How well do first-principles methods describe ZnS (R3m)?

Volume: expt.: 19.78 Å³/atom (diffraction) | calculated: DFT (r2SCAN) 19.57 Å³/atom